Computed values

Task: estimate the MACE-MPA-0 (machine-learned potential) result for Li2TiO3 in Immm.
Answer: volume 8.9 Å³ per atom
As measured, Li2TiO3 (C2/c) has a volume of 8.86 Å³/atom (diffraction).

Task: estimate the HSE06 result for Sc2InN3 in P-3m1 (+2.4% shear strain between [0001] and [1-100]).
Answer: calculated direct gap Eg,dir 2.197 eV

Q: What does PBEsol give for lanthanum lutetium aluminum oxide (LaLuAl2O6) in I-42m (uniaxial strain ε = +1.2% along [001])?
A: The electron effective mass is 0.72 m0.

Q: What does GLLB-SC give for sodium lithium selenide (NaLiSe) in F-43m (-0.75% (001) biaxial strain)?
A: The electron effective mass is 0.31 m0.

Task: estimate the MACE-MPA-0 (machine-learned potential) result for Rb2PbO3 in Cmcm.
Answer: formation energy -1.34 eV atom⁻¹

Task: estimate the PBE result for calcium manganese phosphide (Ca4Mn4P3) in Cmcm.
Answer: formation energy -0.45 eV atom⁻¹

Q: What does HSE06@PBE give for pyrite-type ruthenium disulfide ([111] axis strained by -4.5%, remaining dimensions unchanged)?
A: The calculated direct gap Eg,dir is 2.019 eV.
Measurements on unstrained RuS2 (Pa-3) find a smallest direct gap of 1.85 eV.

Q: What does PBEsol give for cesium potassium magnesium selenide (CsKMgSe2) in P-4m2 (remark: without LO-TO splitting)?
A: The highest Γ-point phonon frequency is 250 cm⁻¹.

Q: What does PBEsol give for potassium zinc phosphide (K4ZnP2) in R-3m (+3% (0001) biaxial strain) (remark: doubtful)?
A: The mean clamped-ion dielectric constant is 4.777.

Q: What does GW (G0W0@PBE) give for gallium aluminum nitride (GaAlN2) in P3m1?
A: The calculated direct gap Eg,dir is 4.306 eV.

Q: What does HSE06@PBE give for indium gallium nitride (InGa3N4) in Pm (uniaxial strain ε = +1% along [010])?
A: The calculated direct gap Eg,dir is 1.945 eV.
When In0.25Ga0.75N (alloy, wurtzite, P63mc) is measured, the band gap is 2.71 eV (film, spectroscopic ellipsometry).

Q: What does r2SCAN+D3(BJ) give for ZrNCl in R-3m (-4.5% biaxial strain in the (0001) plane)?
A: The relative change in the (0001) interplanar spacing is 3.443 %.